According to HSE06, Cd2GeO4 (C2/m, No. 12) has a calculated smallest direct gap of 2.038 eV. According to DD-PBE0, ordered AlAs0.5Sb0.5 (P-4m2, No. 115) has a calculated smallest direct gap of 1.143 eV. According to PBEsol0, Cs2TeO4 (I4/mmm, No. 139) has a calculated smallest direct gap of 4.258 eV. According to DSH, chalcopyrite-type CuPN2 (+2.4% uniaxial deformation along [001]) has a calculated smallest direct gap of 4.524 eV. At the HSE06 level, BeHg2ZnTe4 (R3m, No. 160) (-1.2% equibiaxial strain in (10-10)) shows a calculated smallest direct gap of 0.852 eV, an energy relative to the unstrained cell of 2.276 meV/atom and a mean in-plane stress, positive in tension of -1.006 GPa. At the HSE12s level, ScLu2AlO6 (C2/m, No. 12) shows a calculated smallest direct gap of 5.867 eV. According to TPSS, ordered TiPtGe0.5Si0.5 (P-4m2, No. 115) (+1.2% equibiaxial strain in (001)) has a calculated smallest direct gap of 0.896 eV. At the RS-DDH level, SrBi2O6 (P-31m) shows a calculated smallest direct gap of 3.388 eV. At the OFR2 level, ZrTi2O6 (Cm, No. 8) shows a calculated smallest direct gap of 3.081 eV. At the PBEsol level, Ca4SbTe2Cl (I4/mmm, No. 139) shows a calculated smallest direct gap of 1.042 eV. According to PBEsol, chalcopyrite ZnSnP2 (+2% equibiaxial strain in (001)) has a calculated smallest direct gap of 0.610 eV. Measurements on ZnSnP2 (chalcopyrite, I-42d) find a band gap of 1.45 eV (300 K, direct, undoped). According to HISS, LuSeO3F (P21/m, No. 11) (keeping the InSeO3F lattice) has a calculated smallest direct gap of 6.005 eV. At the PBEsol level, LiO (P42/mnm, No. 136) (-3% equibiaxial strain in (001)) shows a calculated smallest direct gap of 3.436 eV. When unstrained LiO (P63/mmc) is measured, the optical gap is 3.0 eV (powder, 295 K, UV/Vis diffuse reflectance). At the DSH+SOC level, CdHgZn4Te6 (P3m1, No. 156) shows a calculated smallest direct gap of 1.247 eV. According to SG4, ordered Rb0.5Na0.5SnCl3 (R3, No. 146) (keeping the KNaSn2Cl6 lattice) has a calculated smallest direct gap of 3.084 eV. At the r2SCAN level, GaB4As3PSb (P1, No. 1) (-1.6% uniaxial deformation along [100]) shows a calculated smallest direct gap of 2.123 eV. According to HSE06, ZnTaVO6 (P1, No. 1) (+3% (001) biaxial strain, out-of-plane dimension fixed) has a calculated smallest direct gap of 4.080 eV. At the evGW@r2SCAN level, Sc2Se2Te (Immm, No. 71) (+1.5% (100) biaxial strain, out-of-plane dimension fixed) shows a calculated smallest direct gap of 3.126 eV. At the HSE06 level, ordered MgAl1.5Ga0.5O4 (Cm, No. 8) shows a calculated smallest direct gap of 6.333 eV. According to B3PW91, 4H-ZnS (sheared by +4.5% between the [1-100] and [11-20] axes) has a calculated smallest direct gap of 3.606 eV. Experiment gives unstrained ZnS (4H, P63mc) a band gap of 3.85 eV. At the HSE06+D3(BJ) level, ordered GaSe0.5S0.5 (R3m, No. 160) (+2% equibiaxial strain in (0001)) shows a calculated smallest direct gap of 1.753 eV. According to GW (G0W0@HSE06), NaNCO (Cmcm, No. 63) has a calculated smallest direct gap of 8.768 eV. At the HSE06 level, Ga3BSb4 (P-4m2, No. 115) shows a calculated smallest direct gap of 0.451 eV. At the r2SCAN0 level, Ga4B2PSb5 (P3m1, No. 156) (remark: doubtful) shows a calculated smallest direct gap of 1.035 eV.